formula, space group, case, expt., theory, remark, average volume per atom [Å^3/atom]
Mg₃Se₂Te, "Imm2, orthorhombic", -, -, PET-MAD-S 1.6 (machine-learned potential), -, 28.6
K₂LaYO₄, "P2/m, monoclinic", -, -, LDA, -, 16.3
zincblende CdO, -, P = 9 GPa, CdO (Fm-3m) at ambient pressure: volume = 12.94 Å³/atom (diffraction), optB88-vdW, -, 15.7
MoPt2-type VPt₂, "Immm, orthorhombic", under biaxial strain of -1.5% in the (010) plane, unstrained VPt2 (Immm): volume = 14.39 Å³/atom (diffraction), PBEsol, -, 14.0
VNi, "P4/mmm, tetragonal", -, -, HSE06, -, 11.5
NiAs-type TiAs, -, -, -, LDA, -, 16.7
TiWC, "P31m, trigonal", -, -, r²SCAN+SOC, -, 12.5
Sc2CuAl3, R-3m, -, -, PBEsol, -, 16.8
GeC, "R3̄m, rhombohedral", under biaxial strain of -1% in the (0001) plane, -, PBEsol+D3(BJ), -, 11.9
BaHfV₂O₈, "P3̄m1, trigonal", under biaxial strain of +1% in the (101̄0) plane, -, r2SCAN, -, 16.8
Rb₄Sr₄AsPBi₂, "I4mm, tetragonal", -, -, MACE-MPA-0+D3(BJ) (machine-learned potential), -, 40.2
Si₄C₃Ge, "I4̄2m, tetragonal", +1% strain applied along the [110] axis, -, PBEsol, -, 12.6
Ti3CoIr2Al6, Cmmm, -, -, r2SCAN, -, 14.5
Pb4CdSTe4, R-3m, -0.8% biaxial strain in the (0001) plane, -, PET-OMAD-S (machine-learned potential), -, 30.2
CaNi₂InZn₂, "P3̄m1, trigonal", -, -, HSE06, -, 17.8
In₂Al₂N₃As, "Pm, monoclinic", under biaxial strain of -2% in the (001) plane, -, r²SCAN+SOC, -, 14.9
Ga₃AlN₃As, "Pm, monoclinic", under biaxial strain of +1.2% in the (001) plane, -, HSE06, -, 13.7
Cu₃VO₃Te, "R3m, rhombohedral", -, -, HSE06, -, 18.0
Sc₂InTe₂S₂, "C2/m, monoclinic", -, -, HSE06, doubtful: it relaxed to a cell whose proportions differ from the given one's by over 8%, 28.2
Ba₆ZrTe₃Se₅, "Fmm2, orthorhombic", -, -, LDA, -, 37.1
SnGeAs2, I-42d, -, -, HISS, doubtful: it relaxed to a cell whose proportions differ from the given one's by over 8%, 25.1
In2Ga2AsP2Sb, P2, at 1.5 GPa, -, r2SCAN, -, 25.1
Sc₂HfRu₃Si₃, "Amm2, orthorhombic", -, -, PBEsol, -, 15.1
SrMgIn3, I-4m2, -, -, BEEF-vdW, -, 29.6
Mo₂RuAg, "P4mm, tetragonal", -, -, r²SCAN+D3(BJ)-ATM, -, 15.6
Hf₃Pd₃Cu₂AuIn₃, "Imm2, orthorhombic", -, -, HSE06, -, 17.5
Ca₄I₅Cl₃, "Cm, monoclinic", -, -, HSE06+D3(BJ), -, 34.4
Cd₂TeS, "P4̄m2, tetragonal", -, -, PBEsol+D3, -, 28.5
MgCd₂ZnO₄, "Amm2, orthorhombic", -, -, PET-OMat-S (machine-learned potential), -, 14.5
wurtzite ZnSe, "P6₃mc, hexagonal", +3% strain applied along the [11̄00] axis, unstrained ZnSe (P63mc): volume = 22.39 Å³/atom (diffraction), r2SCAN, -, 23.0
NiAg₃, "C2/m, monoclinic", -, -, HSE06, doubtful, 16.5
CeTeCl, "P4/nmm, tetragonal", -, -, rMS-RPBEl, -, 28.2